hexagonal La<sub>2</sub>O<sub>3</sub>, +1% uniaxial deformation along [11-20]
functional: MACE-MPA-0 (machine-learned potential)
remark: without LO-TO splitting
ω<sub>max</sub>(Γ): 408 cm^-1
expt.: unstrained La2O3 (P-3m1): highest zone-centre phonon = 408 cm⁻¹ (single crystal, Raman spectroscopy)

Hf<sub>5</sub>Zr<sub>2</sub>N<sub>7</sub> (C2/m, monoclinic)
functional: PET-OMAD-S (machine-learned potential)
arithmetic mean of the Voigt and Reuss shear moduli: 149.8 GPa
Hill-averaged Young's modulus: 376.8 GPa
Poisson's ratio (Voigt–Reuss–Hill average): 0.258
speed of sound (longitudinal, polycrystalline): 6.156 km/s
transverse sound velocity v<sub>t</sub> of the polycrystalline aggregate: 3.517 km/s
Debye characteristic temperature from elastic data: 515.6 K

In<sub>2</sub>AlAs<sub>3</sub> (I-4m2, tetragonal), -3% uniaxial deformation along [110]
functional: HSE06@PBE
computed band-gap energy: 0.86 eV

MnFeF4, sheet
functional: GGA-PBEsol
computed band-gap energy: 0.00 eV

YInGeSiO<sub>7</sub> (P1, triclinic)
functional: GLLB-SC
computed band-gap energy: 5.86 eV

VPtTe4 (C2/m), -1.5% uniaxial strain along [001]
functional: DFT-LDA
magnetic moment: 0.24 μ_B/atom

FeAl (Pm-3m, cubic)
functional: GGA-PBEsol
average DOS within approximately ±0.2 eV of the Fermi level: 1.060 states/eV per atom
mean Fermi velocity ⟨v<sub>F</sub>⟩: 3.215 10⁵ m/s
degree of spin polarisation around E<sub>F</sub>: -73.55 %
arithmetic mean of the Voigt and Reuss shear moduli: 111.2 GPa
Hill-averaged Young's modulus: 279.4 GPa
C<sub>11</sub>: 281.5 GPa
expt.: Young's modulus = 263 GPa (ordered bcc)

InGaO3 (R3c), +1.6% biaxial strain in the (11-20) plane
functional: DFT-LDA
V/N: 11.1 Å^3/atom
expt.: unstrained InGaO3 (P63/mmc): volume = 11.42 Å³/atom (diffraction)

NaAgH2O2 (Pm)
functional: GGA-PBEsol
E<sub>f</sub>: -0.88 eV per atom

CaBiI (Fmmm, orthorhombic)
functional: PET-OMat-S (machine-learned potential)
E<sub>f</sub>: -0.86 eV per atom

AlSb (I-4m2, tetragonal)
functional: r²SCAN+D3(BJ)
V/N: 22.8 Å^3/atom
expt.: AlSb (F-43m): volume = 28.86 Å³/atom (diffraction)

PtSeTe (P3m1, trigonal)
functional: DFT-LDA
average DOS within approximately ±0.2 eV of the Fermi level: 0.343 states/eV per atom
mean Fermi velocity ⟨v<sub>F</sub>⟩: 5.482 10⁵ m/s